Computed values

At the HSE06 level, LaMnPO in P4/nmm, no. 129 shows a calculated smallest direct gap of 1.83 eV. As measured, it has a band gap of 1.0 eV (295 K, infrared transmission).